Computed values

Compound & Space group & Case & expt. & Method & Calculated band gap [eV] \\
\hline
monoclinic zirconium dioxide & P2$_1$/c & (010) surface, 5.2 Å film & bulk ZrO2 (P21/c): band gap = 5.5 eV & HSE06@PBE & 3.7 \\
TiO2 & P3221 & - & TiO2 (phase not stated): band gap = 3.0 eV (298 K) & PBE & 3.3 \\
D019 Co$_3$W & - & (0001) surface, 8.2 Å film & - & AM05 & 0.0 \\
ordered CdSe$_{0.2}$Te$_{0.8}$ & R3m & - & CdSe0.2Te0.8 (alloy, F-43m): band gap = 1.43 eV (photoluminescence) & HSE06 & 1.2 \\